Be-Ti compound Be3Ti [R-3m, no. 166], +0.8% strain applied along the [11-20] axis by r²SCAN => magnetic moment per atom 0.23 μB/atom
YMn3Fe4O12 [Immm] by PBE+U => magnetic moment per atom 0.20 μB/atom
Sc3TiO6 (scandium titanium oxide) [P-62m, no. 189] by WC => magnetic moment per atom 0.05 μB/atom
Cr-Mn-Zn compound CrMn3Zn4 [P4/mmm, no. 123] by PBEsol (remark: not the ground state) => magnetic moment per atom 1.43 μB/atom
double perovskite Bi2MnNiO6 [P2_1/c, no. 14] by r²SCAN => magnetic moment per atom 0.50 μB/atom [measured: Bi2MnNiO6 (monoclinic rock-salt ordered double perovskite, C2): saturation moment per atom 0.41 μB (ceramic, 5 K, SQUID magnetometry)]
CdCu3SnSiO8 [R3m, no. 160] by vdW-DF2 => magnetic moment per atom 0.21 μB/atom
Fe2Co [Fmmm], -1.5% biaxial strain in the (010) plane by PBEsol => magnetic moment per atom 2.20 μB/atom
manganese diboride (MnB2) [P6/mmm, no. 191], biaxially strained by +1.6% in the (0001) plane, cell otherwise fixed by PBE => magnetic moment per atom 0.00 μB/atom [measured: unstrained MnB2 (AlB2 type, P6/mmm): saturation moment per atom 0.0633 μB]
CrN [I4/mmm], +1.5% shear strain between [110] and [001] by PBE => magnetic moment per atom 0.00 μB/atom
Co-Ag compound CoAg3 [R-3m, no. 166] by TPSS => magnetic moment per atom 0.46 μB/atom
NaKMnF4 (sodium potassium manganese fluoride) [I4mm, no. 107] by PBEsol+U => magnetic moment per atom 0.71 μB/atom
CoSb2S4, 2D sheet by PBEsol => magnetic moment per atom 0.14 μB/atom
Ge2V2Te5 [P-3m1] by r²SCAN => magnetic moment per atom 0.46 μB/atom
L10 FeNi [P4/mmm, no. 123] by LDA => magnetic moment per atom 1.50 μB/atom [measured: Fe0.5Ni0.5 (alloy, Fm-3m): saturation moment per atom 1.65 μB (magnetisation)]
CdMnTe2 (cadmium manganese telluride) [I-42d, no. 122] by PBE => magnetic moment per atom 0.00 μB/atom
ordered CoSi0.5Ge0.5 [P4/mmm, no. 123] by vdW-DF2 => magnetic moment per atom 0.34 μB/atom
ordered MnSe0.5Te0.5 [P-4m2, no. 115] by PBE (remark: not the ground state) => magnetic moment per atom 2.41 μB/atom
Rh-Co compound RhCo3 [Pmm2, no. 25], -3% strain applied along the [001] axis by PBE => magnetic moment per atom 1.42 μB/atom
MgNi2Al2O7 (magnesium nickel aluminum oxide) [C2/c, no. 15] by PBE+U => magnetic moment per atom 0.00 μB/atom
chromous fluoride (CrF2) [P2_1/c, no. 14] by PBEsol => magnetic moment per atom 1.33 μB/atom
SrAgVF6 [P-31c] by r²SCAN => magnetic moment per atom 0.22 μB/atom
Li4TaIr3O8 [R-3m] by LAK => magnetic moment per atom 0.12 μB/atom
Fe-Co compound Fe7Co [Im-3m, no. 229] by PBEsol => magnetic moment per atom 2.27 μB/atom
Mn-Al compound Mn3Al [I4/mmm, no. 139], biaxially strained by +2% in the (001) plane, cell otherwise fixed by PBE => magnetic moment per atom 0.35 μB/atom